Simulation summary

Pd4SnPbGe2 [P21, no. 4], superlattice with a 2 + 2 repeat
functional: LDA
volume: 17 Å³/atom

ZrN [P63/mmc, no. 194]
functional: RPBE
volume: 12 Å³/atom
expt.: ZrN (Fm-3m): volume 11.99 Å³/atom (diffraction)

TiNbRu4Al2 [P4/mmm, no. 123], superlattice with a 1 + 1 repeat
functional: SevenNet-0 (machine-learned potential)
volume: 14 Å³/atom

Mg3Sb2As2P2 [Cmm2], 1 + 1 superlattice
functional: rVV10
volume: 28 Å³/atom

Li2VSe2 [Fmm2, no. 42]
functional: SevenNet-l3i5 (machine-learned potential)
volume: 21 Å³/atom

Cu3TeSe [Pm], 2 + 2 superlattice
functional: PET-OMat-S (machine-learned potential)
volume: 18 Å³/atom

TaW3 [R-3m]
functional: r2SCAN
volume: 16 Å³/atom

HfTiGe2 [Pmma, no. 51]
functional: PBEsol
volume: 17 Å³/atom

SiGeO4 [F-43m, no. 216]
functional: SevenNet-l3i5 (machine-learned potential)
volume: 19 Å³/atom

γ-TiAl, superlattice with a 1 + 1 repeat
functional: EAM (force field)
volume: 17 Å³/atom

In2GaP2As [Imm2]
functional: MS2
volume: 25 Å³/atom

NbMoS4 [P-6m2, no. 187]
functional: GFN1-xTB (tight binding)
volume: 17 Å³/atom

BaSrNbTiO6 [P4/mmm, no. 123], superlattice with a 2 + 2 repeat
functional: PBEsol
volume: 13 Å³/atom

AlGaP2 [P-4m2, no. 115], superlattice with a 3 + 3 repeat
functional: PET-OMAD-S (machine-learned potential)
volume: 20 Å³/atom

CoRhNi2Cu2 [Pmm2], 1 + 1 superlattice
functional: PET-OMat-S (machine-learned potential)
volume: 12 Å³/atom

LuAuGe [P63mc]
functional: LDA
volume: 19 Å³/atom
expt.: volume 19.68 Å³/atom (diffraction)